Computed values

Calculations on Ga₄Al₂P₃SbAs₂ [No. 8] with DFT-PBE yield a mean atomic volume of 23.1 A^3/atom.
Calculations on 2H-MoTe₂ with rev-vdW-DF2 yield a formation enthalpy of -0.26 eV per atom. Experimentally, MoTe2 (P21/m) has a formation enthalpy of -84 kJ/mol (powder, 298.15 K, quoted from O'Hare and Hope).
Calculations on β-Ga2O3 [C2/m] with DFT (r2SCAN) yield a unit-cell edge length a of 12.28 Å, a b lattice parameter of 3.048 Å, a cell length c of 5.828 Å and a β angle of the conventional unit cell of 103.8 deg. As measured, Ga2O3 (C2/m) has a = 4.982, c = 13.433 Å (298 K, on the paper's own axes).
With PBE+D3(BJ), we obtain for a nanosheet of Sb₄SSeTe₄ [No. 6] (N = 2 layers) a cleaving energy of 0.49 J/m^2.
With PW91, we obtain for the (110) Hf₂ZrTi₂N₅ surface [No. 139] (8.8 Å thick film) an electron work function of 2.01 eV.
With DFT (LDA), we obtain for a nanosheet of TiPS₃ [No. 148] (1L nanosheet) (remark: doubtful) a density of states at the Fermi level of 0.713 states/eV per atom and a maximum local spin moment of 0.004 Bohr magnetons.
Calculations on the (11-20) surface of Cd2PCl [P3m1] (8.6 Å film) with DFT-PBEsol yield a valence band maximum below the vacuum level of 5.34 eV.
With HSE06@PBE, we obtain for HfSnO₄ [No. 14] a theoretical Eg^dir of 4.353 eV.
With DFT (r2SCAN), we obtain for neutral hydrogen at an interstitial site in Hf₄CN₃ [No. 221] (32-atom supercell) a DOS within ~0.4 eV of EF of 0.251 states/eV per atom.
With DFT (r2SCAN), we obtain for Na₃LiTa₄O₁₂ [No. 155] (remark: doubtful) a conduction-band effective mass of 0.54 m₀.
With DFT-PBE, we obtain for the (11-20) surface of HfZr2S6 [P-3m1] (4.7 Å film) (remark: doubtful: it includes the strain energy of another functional's geometry) a surface energy per unit area of -0.05 J/m^2.
Calculations on the (101̄0) Tl₂As₂TiS₆ surface [No. 147] (17.2 Å thick film) with DFT-PBE yield a valence band maximum below the vacuum level of 5.40 eV.
With r2SCAN+rVV10, we obtain for a sheet of PbBr2 [Cmce] (2 layers) an electron affinity of 4.15 eV.
With PET-MAD-S 1.6 (machine-learned potential), we obtain for Ag₂Cu₂Al [No. 160] a formation enthalpy of 0.04 eV per atom.
Calculations on TlInP₂S₇ [No. 5] with HSE03 (remark: doubtful: the step to a band edge, which was taken from another method's bands, may not hold here) yield a theoretical largest gap near EF of 2.568 eV and a theoretical gap between the highest occupied and lowest unoccupied levels of 2.568 eV.
Calculations on the (010) ordered Hf₀.₅Ti₀.₅O₂ surface [No. 11] (5.8 Å thick film) with optB88-vdW yield an electron affinity of 3.72 eV.